## NaLiCdO2 in P3m1
r2SCAN results
formation enthalpy: -1.50 eV/atom

## Mn2Pd3Sn in C2/m
r2SCAN results
remark: the magnetic order is undecided
site magnetic moment (max.): 4.19 μ_B
saturation magnetization: 0.00 T
magnitude of the spin polarization at the Fermi level: 0.00 %
lowest energy among non-FM spin configurations, referenced to FM: -25 meV per magnetic atom

## C5H11PN2F4 in P-1
r2SCAN+rVV10 results
D_calc: 1.82 g/cc
energy relative to competing phases: 162 meV per atom
crystal binding energy relative to isolated atoms: 4.21 eV/atom

## wurtzite cadmium(II) telluride
r2SCAN results
bulk modulus: 40 GPa
observed: CdTe (zincblende, F-43m): bulk modulus 42 GPa (powder, high-pressure XRD)

## Nd3Au3Bi4 in I-43d
HSE06 results
remark: 4f levels left out
calculated min. direct gap: 0.78 eV

## CdIn2SiAs4 in I-42m
r2SCAN results
D_calc: 5.31 g/cc
energy relative to competing phases: 5 meV per atom
crystal binding energy relative to isolated atoms: 3.04 eV/atom

## BaPb2Cl6 in P-31m
AFQMC on cohesion (with the RPA's size correction) results
auxiliary-field QMC cohesive energy E_coh: 3.684 eV/atom
correlation share of E_coh: 31 %

## YCo2Si2 in I4/mmm
a learned potential, at 300 K with vibrations, on a structure that the potential relaxed and DFT didn't results
V(300 K) from an ML potential including phonons: 14.61 Å³/atom

## LiMgSbO4 in P4122
r2SCAN+rVV10 results
D_calc: 4.61 g/cc
energy relative to competing phases: 16 meV per atom
crystal binding energy relative to isolated atoms: 4.75 eV/atom

## Ti3IrN (130) in Cmcm
PBEsol results
work function: 4.23 eV

## stannite Cu2CdSiTe4 in I-42m
the RPA on the volume (on r2SCAN's orbitals) results
V_RPA: 27.85 Å³/atom

## brownmillerite-type C2A
HSE06 results
calculated electronic band gap: 5.30 eV

## Ba3AlSb3 in Cmce, (001) surface
r2SCAN results
E_surf: 0.31 J m⁻²

## HfTi5N4 in C2/m
r2SCAN results
magnetic moment per atom: 0.00 μB/atom

## MgMo2O4 in Fd-3m, bands: r2scan, kelvin: 600
r2SCAN+DMFT on the frontier bands at 600 K, paramagnetic results
calculated electronic gap of the paramagnetic phase from dynamical mean-field theory applied to the frontier bands: 2.4 eV
long-time local moment mz (frontier-band DMFT, PM phase): 2.9 μ_B

## hexagonal zirconium(II) oxide
r2SCAN results
calculated electronic band gap: 0.00 eV

## NbCoAl in Cmcm
PBEsol results
modulus of rigidity (G): 95 GPa
Young's modulus: 247 GPa

## LiCa2Si2 in C2/m
r2SCAN results
magnetic moment per atom: 0.00 μB/atom

## α′-NaV2O5
PBEsol+DMFT at 600 K, paramagnetic results
DMFT quasiparticle mass enhancement m*/mb: 1.86
electronic specific heat coefficient γ per formula unit from dynamical mean-field theory: 10.2 mJ/(mol K²)
largest instantaneous local magnetic moment along one axis from DMFT: 1.52 μ_B
largest dynamically screened local magnetic moment along a single axis in the paramagnetic phase (DMFT): 0.36 μ_B
paramagnetic bandgap Eg calculated with DMFT: 0.0 eV
observed: optical gap 0.9 eV (single crystal, 300 K, ellipsometry)

## Sr3Ni2H9 (110) in I4/mmm
r2SCAN results
E_surf: 0.65 J m⁻²

## CdZnSi2P4 in I-4
HSE06 results
Young's modulus: 125.3 GPa
modulus of rigidity (G): 50 GPa
B: 87 GPa
A^U: 0.54

## CdNi2O4 in I41/amd
spin-polarised G0W0 from HSE06 (with r2SCAN+U's spin-orbit coupling added) results
splitting between majority- and minority-spin CBMs (HSE06-based G0W0, SOC included): 0.51 eV
Eg (HSE06+G0W0+SOC): 1.86 eV
energy of the lowest unoccupied d state above the CBM (G0W0 on HSE06, with SOC): 0.00 eV

## Li2O in Pnma, (001) surface
r2SCAN results
E_surf: 0.71 J m⁻²

## zirconium oxide sulfide in P213
HSE06 results
calculated electronic band gap: 3.54 eV